Calculated properties

We ran r2SCAN+D4 on Al₂O₃ (Fdd2) and found that its average volume per atom is 11.3 A^3/atom. In the lab, Al2O3 (R-3c) shows a volume of 8.53 Å³/atom (diffraction).

When Ag₇Hg₂Cl₁₁ (C2/m) is calculated with DFT (r2SCAN), the average volume per atom is 23.5 A^3/atom.

When Sr₂CrMoO₆ (P2₁/c) is calculated with r2SCAN+U, the average volume per atom is 12.1 A^3/atom.

We ran r2SCAN+rVV10 on KNa₃WO₅ (C2/m) and found that its average volume per atom is 14.4 A^3/atom. When it is measured, the volume is 15.13 Å³/atom (diffraction).

When LiCo₂O₄ (C2/c) is calculated with r2SCAN+U+rVV10, the average volume per atom is 8.9 A^3/atom.

We ran DFT-PBE on TaPtSn (F-43m) and found that its average volume per atom is 20.8 A^3/atom.

We ran r2SCAN+rVV10 on AcTh₂PS₄ (Pna2₁) and found that its average volume per atom is 24.4 A^3/atom.

When MgCd3S4 (Pmn21) is calculated with DFT (r2SCAN), the average volume per atom is 24.7 A^3/atom.

We ran r2SCAN+rVV10 on CaY₂Te₄ (R-3m) and found that its average volume per atom is 33.8 A^3/atom.

We ran DFT (r2SCAN) on KNaFeO(PO₄) (Ama2) and found that its average volume per atom is 15.7 A^3/atom.

When Au₃In₂Sn₄ (Imm2) is calculated with DFT (r2SCAN), the average volume per atom is 24.7 A^3/atom.

When VCr₃ (Fm-3m) is calculated with DFT (r2SCAN), the average volume per atom is 12.8 A^3/atom.

We ran DFT (r2SCAN) on Be(OH)2 (P31) and found that its average volume per atom is 7.1 A^3/atom. When Be(OH)2 (P212121) is measured, the volume is 7.38 Å³/atom (diffraction).

When Cs2Ag3Se2Cl (R-3m) is calculated with DFT-PBE, the average volume per atom is 38.6 A^3/atom.

We ran HSE06+D3 on Li₃YI₆ (C2/m) and found that its average volume per atom is 30.6 A^3/atom.

We ran r2SCAN+rVV10 on sulvanite Cu₃NbTe₄ (P-43m) and found that its average volume per atom is 25.7 A^3/atom.